Calculated properties

At the PET-OMat-S (machine-learned potential) level, SrNiIrSn2 (No. 129) shows a volume of 22 Å³ per atom.
According to PET-MAD-S 1.6 (machine-learned potential), Ga2AlBP3Sb (P3m1) has a volume of 20 Å³ per atom.
According to r2SCAN+D3(BJ)-ATM, Ti2W10Al3Cu (Fmm2) (+4.5% biaxial strain in the (001) plane) has a volume of 16 Å³ per atom.
According to PBEsol, Pb3S4 (No. 55) has a volume of 25 Å³ per atom.
According to HSE06, SrPtF6 (Fm-3m) (+3% biaxial strain in the (001) plane) has a volume of 22 Å³ per atom.
According to SevenNet-0 (machine-learned potential), CrSi2 (No. 70) has a volume of 12 Å³ per atom. Experimentally, CrSi2 (P6422) has a volume of 12.02 Å³/atom (diffraction).
At the r2SCAN level, NiAgCu6 (No. 10) shows a volume of 12 Å³ per atom.
According to r2SCAN+D3(BJ), TaNbReS6 (Cm) has a volume of 19 Å³ per atom.
According to PET-OMat-S (machine-learned potential), Ti3Te4 (C2/m) (at 3 GPa) has a volume of 23 Å³ per atom.
At the PBEsol level, FeRu3Al12 (No. 38) (ε_biax = -2.25% in the (001) plane) shows a volume of 16 Å³ per atom.
At the EAM (force field) level, Co3Al2 (No. 166) (uniaxial strain ε = -1.6% along [0001]) shows a volume of 14 Å³ per atom.
According to PET-OMat-S (machine-learned potential), V4GaC2As (No. 187) has a volume of 12 Å³ per atom.